compound, symmetry, case, functional, remark, result, lab value
HfZrCN, P3m1, -, PET-OMAD-S (machine-learned potential), -, elastic stiffness c44 19.96 GPa; VRH Poisson's ratio 0.344, -
orthorhombic B₄N₃As, Pmm2, -, PBEsol, -, computed band gap 0.0 eV, -
Al₂TeSe, -, isolated sheet, r²SCAN, -, computed band gap 2.0 eV, -
Ga2PAs, P-4m2, on the lattice of In2PAs, PET-OMat-S (machine-learned potential), without LO-TO splitting, highest optical phonon frequency at Γ 249 cm^-1, -
rhombohedral PbSnCSe, R3m, at a pressure of 2 GPa, r²SCAN, -, effective mass of electrons 0.39 m0, -
tetragonal In₂SbBi, P4mm, -, LDA, -, V/N 28 Å^3/atom, -
Cs2FCl, R-3m, -, r²SCAN, -, heat of formation -2.5 eV per atom, -
SnCdSe2, -, sheet, r²SCAN, -, effective mass of electrons 0.32 m0, -
cubic Sn₃SiC₄, P4̄3m, +1% biaxial (001) strain at constant perpendicular cell length, PET-OMat-S (machine-learned potential), -, elastic strain energy 2.966 meV/atom; mean biaxial stress (tension positive) 3.155 GPa, -
orthorhombic WSiO₄, Pnna, -, LDA, -, density of states N(E) averaged over approximately E_F ± 0.4 eV 0.307 states/eV per atom, -
rhombohedral AIS, R3̄m, -, PBE+D3(BJ), -, V/N 20 Å^3/atom, volume = 19.76 Å³/atom (diffraction)
YTaO4, P-4m2, at 1.5 GPa, PBEsol, -, computed band gap 2.3 eV, "YTaO4 (P2/c) at ambient pressure: band gap = 5.1 eV (powder, absorption edge and luminescence excitation)"